| Crystal | Space group | System | Method | Result | observed |
|---|---|---|---|---|---|
| Nb1 Sn4 Ta1 | I422 | - | r2SCAN meta-GGA | lattice constant a 6.951 Å; lattice constant c 5.554 Å; density 9.264 g/cm³; mean distance to the nearest neighbour 2.899 Å; shortest distance from Sn to its first shell of neighbours 2.960 Å; longest distance from Sn to its first shell of neighbours 3.696 Å | - |
| As2S3 | P-1 | +1.5% uniaxial strain along [010] | HSE06+D3 | lattice constant a 5.763 Å; lattice constant b 8.985 Å; lattice constant c 10.65 Å; density 3.153 g/cm³; mean distance to the nearest neighbour 2.251 Å; shortest distance from S to its first shell of neighbours 2.244 Å | As2S3 (P-1): a = 5.758, b = 8.717, c = 10.268 Å (single crystal, single-crystal X-ray diffraction, on the paper's own axes); unstrained As2S3 (auripigment (orpiment), P21/c): density 3.49 g/cm³ |
| Bi2 N2 O1 S1 Th4 | C222 | - | HSE06 hybrid DFT | lattice constant a 5.930 Å; lattice constant b 13.22 Å; lattice constant c 5.932 Å; density 10.15 g/cm³; mean distance to the nearest neighbour 2.618 Å; shortest distance from N to its first shell of neighbours 2.460 Å | - |
| La1 Ni1 O2 | P4/mmm | +0.8% uniaxial strain along [001] | r2SCAN meta-GGA | lattice constant a 3.941 Å; lattice constant c 3.402 Å; density 7.217 g/cm³; mean distance to the nearest neighbour 2.129 Å; shortest distance from O to its first shell of neighbours 1.970 Å; longest distance from O to its first shell of neighbours 1.970 Å | unstrained La1 Ni1 O2 (infinite-layer tetragonal, P4/mmm): a = 3.958, c = 3.363 Å (300 K, powder XRD) |